First-principles data

| crystal | space group | case | measured | theory | result |
|---|---|---|---|---|---|
| BiTeCl | P63mc | +2% biaxial strain in the (0001) plane | unstrained BiTeCl (polar hexagonal layered, P63mc): band gap = 0.7 eV (optical spectroscopy) | GW (G0W0 from LDA) | calculated direct band gap 1.532 eV |
| AgCu2Ge | Pm, monoclinic | ε_[010] = -3%, uniaxial | - | PBE | near-Fermi-level density of states (DOS, window half-width ≈ 0.2 eV) 0.286 states/eV per atom; σ (uniaxial, tension positive) -1.905 GPa |